r²SCAN gives OsGe4P4 [P1] a V/N of 18.2 Å^3/atom.
r²SCAN gives AgAu [#166] a V/N of 17.4 Å^3/atom.
r²SCAN gives Sc6RuOsAl [Immm] a V/N of 20.9 Å^3/atom.
r²SCAN gives Co2F7 [#4] a V/N of 11.8 Å^3/atom.
r²SCAN gives YSc2Ge [#82] a V/N of 24.1 Å^3/atom.
r²SCAN gives RhZr2Se6 [#162] a V/N of 25.2 Å^3/atom.
r²SCAN predicts that CdS2O7 [#4] has a V/N of 15.1 Å^3/atom.
r²SCAN gives HfCo2Si2 [I4/mmm] a V/N of 13.1 Å^3/atom.
r²SCAN predicts that LiNiH3 [Pm-3m] has a V/N of 6.7 Å^3/atom.
LDA gives Tl4BiO2F3 [#129] a V/N of 19.8 Å^3/atom.
r²SCAN gives Rb2NaAu7 [#156] a V/N of 25.9 Å^3/atom.
r²SCAN gives Ni3Al2 [#166] a V/N of 11.4 Å^3/atom.
r²SCAN predicts that Mn7Rh3 [#65] has a V/N of 14.0 Å^3/atom.
r²SCAN gives CsPSO6 [#11] a V/N of 14.9 Å^3/atom.
r2SCAN+U gives FeNbF6 [#2] a V/N of 14.2 Å^3/atom. In the lab, FeNbF6 (P-1) shows a volume of 14.52 Å³/atom (diffraction).
r²SCAN predicts that Sc2FeRh5B2 [#127] has a V/N of 13.1 Å^3/atom. Experimentally, it has a volume of 13.13 Å³/atom (diffraction).